formula	space group	case	method	volume [Å³/atom]	expt.
Ge2SSe	Pmn21	-	rVV10	23.6	-
wurtzite boron nitride	-	[0001] axis strained uniaxially by -1%	non-SCC DFTB (tight binding)	6.3	unstrained BN (F-43m): volume = 5.91 Å³/atom (diffraction)